First-principles data

Mn3Te4Zn [R3m, no. 160]
functional: SevenNet-0 (machine-learned potential)
remark: not the ground state
isotropic shear modulus μ (Hill approximation): 8.80 GPa
Hill-averaged Young's modulus: 24.56 GPa
elastic stiffness c11: 58.49 GPa
elastic stiffness c12: 34.42 GPa
elastic stiffness c13: 29.90 GPa
elastic stiffness c33: 51.45 GPa

GeSn3V4 [Amm2, no. 38]
functional: r2SCAN
remark: without LO-TO splitting
highest Γ-point phonon frequency: 286 cm^-1

OTiZr3 [Pm-3m, no. 221]
functional: r²SCAN+D3(BJ)
V/N: 17.7 Å^3/atom

MoNi2 [Cmcm, no. 63]
functional: PBEsol
V/N: 11.9 Å^3/atom

MgZn2Al2O6 [R3m]
functional: HSE06
calculated smallest valence-to-conduction band gap at the same k-point: 4.062 eV

AsGaIn3Sb3 [R3m, no. 160]
functional: r2SCAN
E_form: -0.25 eV/atom

Ag2FeS4Sn [Fmm2, no. 42]
functional: PBEsol
longest Sn–neighbour distance in the first coordination sphere: 2.485 angstrom

Y3LuGa2B2 [Cm]
functional: PBEsol
V/N: 19.2 Å^3/atom

Bi2CdSe2Te2 [C2, no. 5]
functional: HSE06
calculated band gap Eg: 0.75 eV

Bi2AsSeS [C2/m]
functional: PBEsol
isotropic shear modulus μ (Hill approximation): 20.54 GPa
Hill-averaged Young's modulus: 52.36 GPa
maximum zone-centre vibrational frequency of the computational cell: 270.1 cm^-1
ΔE_mix vs. C2/m Bi2AsS2 and C2/m Bi2AsSe2: 0.976 meV/atom
Poisson's ratio νH in the Hill approximation: 0.275
longitudinal sound velocity vl (polycrystalline): 2.921 km/s

KLi2F3 [Immm], +0.8% biaxial strain in the (010) plane
functional: G0W0+BSE
binding energy of the lowest Q = 0 exciton: 1.760 eV
lowest optically allowed excitonic transition energy: 10.05 eV
BSE refractive index at 589 nm: 1.408

MnPbY [P63/mmc, no. 194]
functional: PBEsol
total magnetic moment per atom: 1.03 Bohr magnetons per atom

CGeMo2 [R3m, no. 160]
functional: r²SCAN+SOC
N(E) within ~0.2 eV of EF: 0.558 states/eV per atom
⟨vF⟩: 4.636 10⁵ m/s

NaNO2 [Imm2]
functional: vdW-DF3-opt2
V/N: 13.2 Å^3/atom
lab value: volume 13.83 Å³/atom (diffraction)

In4Sr [I4/mmm, no. 139]
functional: WC
N(E) within ~0.2 eV of EF: 0.252 states/eV per atom

CrFeMn2Ti2 [C2/m, no. 12], on the lattice of Zr2CrMn2Fe
functional: r2SCAN
remark: doubtful
N(E) within ~0.2 eV of EF: 0.922 states/eV per atom
spin polarization ratio near the Fermi energy: -22.32 %
maximum site-projected spin moment: 3.343 μ_B